Mg₅SSe₄ (I4/mmm) by HSEsol -> computed minimum direct energy gap 2.966 eV
Pt₅Ga intermetallic (P-62m) by r²SCAN-L -> near-Fermi-level density of states (DOS, window half-width ≈ 0.2 eV) 1.052 states/eV per atom
hafnium aluminum carbide HfAlC₂ (P4/mmm) by LDA -> near-Fermi-level density of states (DOS, window half-width ≈ 0.2 eV) 0.583 states/eV per atom, average electron speed at the Fermi level 4.494 10⁵ m/s
body-centered cubic SF₆, P = 4 GPa by PBEsol+D3(BJ) (remark: without LO-TO splitting) -> maximum zone-center phonon frequency (no LO-TO splitting) 882 1/cm
Mo2CrMn3 (R-3m), -0.5% biaxial strain in the (0001) plane by HSE06 -> computed bandgap 0.00 eV
Ba₂HgCu intermetallic (R3m) by PBEsol -> near-Fermi-level density of states (DOS, window half-width ≈ 0.2 eV) 0.876 states/eV per atom, average electron speed at the Fermi level 3.552 10⁵ m/s, Voigt–Reuss–Hill shear modulus 5.52 GPa, Young's modulus E in the Hill approximation 14.87 GPa, C11 34.56 GPa, C12 23.38 GPa
TiAl₅ intermetallic (C2/m) by mBEEF -> near-Fermi-level density of states (DOS, window half-width ≈ 0.2 eV) 0.616 states/eV per atom
copper zinc iodide Cu₂ZnI₄ (I-42m), -1% [100] uniaxial strain by GW (G₀W₀@r²SCAN) -> computed bandgap 2.86 eV [measured: Cu2ZnI4 (I-42m): band gap = 3.1 eV (film, optical absorption)]